Simulation summary

alpha-quartz SiO2 (space group P3_221, #154) by AM05 -> volume 13 Å³ per atom [observed: volume = 12.58 Å³/atom (298 K, diffraction)]
AlN (space group Fm-3m) by DFT-LDA -> volume 8 Å³ per atom [observed: AlN (P63mc): volume = 10.43 Å³/atom (diffraction)]
NiAs-type NiTe (space group P63/mmc) by r2SCAN meta-GGA -> volume 18 Å³ per atom [observed: volume = 18.45 Å³/atom (diffraction)]
beryllium zinc selenide BeZnSe2 (space group R3m, #160) by MACE-MPA-0+D3(BJ) (machine-learned potential) -> volume 20 Å³ per atom
cubic ZrO2 (space group Fm-3m) by SevenNet-l3i5 (machine-learned potential) -> volume 11 Å³ per atom [observed: volume = 10.99 Å³/atom (diffraction)]
CsRbZrCl6 (space group F-43m), +0.8% uniaxial strain along [110] by PET-OMAD-S (machine-learned potential) -> volume 30 Å³ per atom
scandium chromium hydride ScCrH2 (space group Pmmm, #47), +2% strain applied along the [001] axis by DFT (PBEsol) -> volume 10 Å³ per atom
GaBNAs (space group P-6m2, #187), under an applied pressure of 0.5 GPa by PBE+D3(BJ)+SOC -> volume 17 Å³ per atom
lanthanum copper sulfide La2CuS4 (space group I4/mmm, #139) by DFT (PBE) -> volume 22 Å³ per atom [observed: La2CuS4 (P21/c): volume = 21.90 Å³/atom (diffraction)]
sodium platinum hydride Na2PtH4 (space group I4/mmm, #139), -1.5% equibiaxial strain in (100) by PET-OMAD-S (machine-learned potential) -> volume 13 Å³ per atom [observed: unstrained Na2PtH4 (I4/mmm): volume = 13.49 Å³/atom (diffraction)]
Mn-Fe-Ni compound MnFeNi2 (space group Pmmm, #47), -1% equibiaxial strain in (001) by PET-OMat-S (machine-learned potential) (remark: doubtful: it relaxed to a cell whose proportions differ from the given one's by over 8%) -> volume 12 Å³ per atom
GeSi7 (space group R3m, #160) by DFT (PBEsol) -> volume 20 Å³ per atom
potassium lead tin bromide K2PbSnBr6 (space group P4/mmm, #123) by PET-OMAD-S (machine-learned potential) -> volume 39 Å³ per atom
wurtzite MgTe by DFT (PBE) -> volume 34 Å³ per atom [observed: volume = 33.00 Å³/atom (diffraction)]
B2 ZrCu, -1% strain applied along the [110] axis by EAM (force field) -> volume 17 Å³ per atom
Ca-Zn compound CaZn2 (space group Imma, #74), under an applied pressure of 1 GPa by PET-MAD-S 1.6 (machine-learned potential) -> volume 20 Å³ per atom
hexagonal MoP, -1.2% equibiaxial strain in (0001) by DFT (PBE) -> volume 14 Å³ per atom [observed: unstrained MoP (P-6m2): volume = 14.35 Å³/atom (diffraction)]
Nb2W2Se7Te (space group Pm, #6), -1.5% equibiaxial strain in (001) by r2SCAN+D3(BJ) -> volume 21 Å³ per atom
hafnium zirconium nitride HfZr2N3 (space group Immm, #71) by PET-OMat-S (machine-learned potential) -> volume 12 Å³ per atom
ZrSi3O8 (space group P3) by DFT (PBE) -> volume 19 Å³ per atom
rock-salt NbC (space group Fm-3m), +1.5% biaxial strain in the (001) plane by MEAM (force field) -> volume 12 Å³ per atom [observed: unstrained NbC (Fm-3m): volume = 11.16 Å³/atom (diffraction)]
TaTiGe2Si2 (space group F222) by DFT (PBE) -> volume 15 Å³ per atom
strontium vanadium phosphide Sr3VP3 (space group Cmce, #64) by DFT (PBE) -> volume 27 Å³ per atom
indium gallium aluminum selenide In2GaAlSe6 (space group P-6m2, #187) by DFT (PBE) -> volume 26 Å³ per atom